DFT results

orthorhombic Al₂GeO₅ (Cmcm, no. 63) / DFT-HSE06 / calculated lowest direct bandgap: 6.02 eV
orthorhombic NaCuZrS₃ (sodium copper zirconium sulfide) (Cmcm, no. 63) / DFT-r2SCAN / calculated lowest direct bandgap: 0.82 eV; vs observed: band gap = 1.4 eV (powder, diffuse reflectance)